Computed values

Measurements on Sr3SiO (Pnma) find an optical gap of 0.84 eV (from a Tauc plot for a direct gap, at room temperature, by diffuse reflectance, on a pressed powder). P at the O position (P_O) in Sr3SiO (space group Pnma, #62) (x_P = 12.5%) was studied in DFT (LDA), where its calculated largest energy gap near the Fermi level equals 0.414 eV and its calculated HOMO-LUMO energy gap ΔEHL equals 0.000 eV.
ScTi2Ru3(1 0 1) surface (space group P4/mmm, #123) (t_film = 11.7 Å) was studied in DFT (r2SCAN), where its vacuum work function equals 3.64 eV.
TaNb3W8 (space group Cm) was studied in PET-OMAD-S (machine-learned potential), where its GH equals 91.16 GPa, its isotropic Young's modulus in the Voigt–Reuss–Hill (VRH) scheme equals 243.3 GPa, its frequency of the highest optical mode at Γ in the computed cell equals 244.0 cm-1, its enthalpy of mixing ΔH_mix from the Cmcm end members TaW2 and NbW2 equals 0.662 meV atom⁻¹, its Poisson's ratio (Hill) equals 0.335 and its polycrystalline longitudinal elastic wave velocity vl equals 4.725 km/s.
Within hybrid DFT (HSE06), a sheet of Si2Se is found to have a cell parameter a of 3.600 angstrom, a unit-cell parameter b of 3.923 angstrom and a separation of the outermost nuclei along the surface normal of 6.983 angstrom.
Within DFT-PBEsol, Na3MoO3F3 (space group R3, #146) is found to have a second-order elastic constant C44 of 25.22 GPa, a Poisson's ratio (Hill) of 0.279, a polycrystalline longitudinal elastic wave velocity vl of 4.847 km/s, a polycrystalline transverse sound velocity of 2.684 km/s and a θD^el of 375.3 K.
NaRhS2 (space group P-3m1, #164) was studied in SOGGA, where its GH equals 37.85 GPa, its isotropic Young's modulus in the Voigt–Reuss–Hill (VRH) scheme equals 97.32 GPa, its second-order elastic constant C11 equals 155.2 GPa, its second-order elastic constant C12 equals 60.00 GPa, its second-order elastic constant C13 equals 43.51 GPa and its second-order elastic constant C33 equals 98.42 GPa.
Within hybrid DFT (HSE06), the (100) surface of Y2Au2Bi (space group P4/mbm) (11.8 Å film) is found to have a vacuum work function of 3.61 eV.
CdZn4O5 (space group I-4) was studied in N12, where its calculated E_gap equals 0.84 eV.
Within r2SCAN+rVV10, SrCrMn2F8 (space group Cmmm, #65) (remark: not the ground state) is found to have a largest local spin magnetic moment μ_spin of 4.430 μB.
Within DFT-PBEsol, SrLaPt2P2(11-20) surface (space group P-3m1, #164) (t_film = 4.1 Å) is found to have a surface energy γ of 1.22 J/m².
Within r2SCAN+rVV10, Nb2NiGe2(0 0 1) surface (space group C2/m, #12) (t_film = 8.2 Å) is found to have an average DOS within approximately ±0.2 eV of the Fermi level of 0.486 states/eV per atom.
CoAuSn4 (space group P4/mmm, #123) was studied in DFT-PBEsol, where its average volume per atom equals 21.8 Å³/atom.